We ran PBEsol on simple cubic bismuth in Pm-3m, #221 and found that its density ρ is 10.36 g/cm³, its ⟨d_NN⟩ is 3.224 Å, its a-axis lattice constant is 3.224 Å and its mean distance between the bismuth site and the 6 closest atoms is 3.224 Å. Experimentally, Bi (rhombohedral, R-3m) has a density of 9.8 g/cm³ (298 K).
When B2 NbRu in Pm-3m is calculated with revTPSS, the volume per atom is 15.6 Å³ per atom. Experiment gives it a volume of 16.14 Å³/atom (diffraction).
When PtTaS4 in P2/m, #10 (3 GPa) is calculated with PBE+D3(BJ), the volume per atom is 17.9 Å³ per atom.
We ran r2SCAN on ScZnInO4 in R3m (+0.75% biaxial strain in the (11-20) plane) and found that its cell parameter along the c axis is 26.65 Å, its density ρ is 5.362 g/cm³, its ⟨d_NN⟩ is 2.039 Å, its d_min(Sc–first shell) is 1.969 Å, its d_max from Sc to its first coordination shell is 2.148 Å and its strain component in the direction normal to (11-20) is -0.741 %.
When HgCaI3 in R3c, #161 is calculated with PBEsol, the calculated band-gap energy is 0.00 eV.
We ran GW (G0W0 from LDA) on potassium tantalate in Pm-3m, #221 (+2.4% isotropic strain within the (111) plane) and found that its calculated smallest valence-to-conduction band gap at the same k-point is 3.995 eV. Experiment gives unstrained KTaO3 (Pm-3m) a smallest direct gap of 4.15 eV (295 K, spectroscopic ellipsometry).
When ordered Mg0.4Zn0.6O in R3m, #160 (+1.6% isotropic strain within the (0001) plane) is calculated with rigid-ion Morse (force field), the energy difference ΔE with respect to the unstrained lattice is 4.415 meV atom⁻¹ and the average in-plane stress (tensile positive) is 3.681 GPa.
We ran PET-OMat-S (machine-learned potential) on Ta2W3CrC6 in Cm and found that its lowest zone-center optical phonon frequency (negative if imaginary) is 128.6 cm^-1.
We ran SevenNet-l3i5 (machine-learned potential) on ordered Sn0.5Si0.5O2 in Cmmm, #65 (+0.5% isotropic strain within the (010) plane) and found that its lowest zone-center optical phonon frequency (negative if imaginary) is 154.1 cm^-1.
When CoRh in Imma, #74 is calculated with PBEsol, the net spin moment is 1.08 μB per atom.
We ran PBEsol on SnMnSr2O6 in P4/mmm, #123 (remark: not the ground state) and found that its calculated band-gap energy is 0.00 eV.
We ran MACE-MPA-0 (machine-learned potential) on AlGa2SbAs2 in P3m1, #156 and found that its formation energy is -0.27 eV per atom.
We ran HSE06@PBE on Al2GaN3 in Cm, #8 (Cm configuration, 44% heteroatomic pairs) and found that its calculated band-gap energy is 4.66 eV. Experimentally, Al2GaN3 (alloy, P63mc) has a band gap of 4.87 eV (film, optical transmittance and reflectance).
We ran r2SCAN on GaCu2Ag in P4/mmm, #123 and found that its DOS within ~0.2 eV of E_F is 0.250 states/eV per atom and its mean Fermi velocity ⟨v_F⟩ is 11.03 10⁵ m/s.
When In2CuAu6Pd in P3m1, #156 is calculated with PBE, the formation energy is -0.05 eV per atom.
When PbBeSTe in R3m, #160 is calculated with vdW-DF-cx (remark: doubtful), the DOS within ~0.2 eV of E_F is 0.257 states/eV per atom.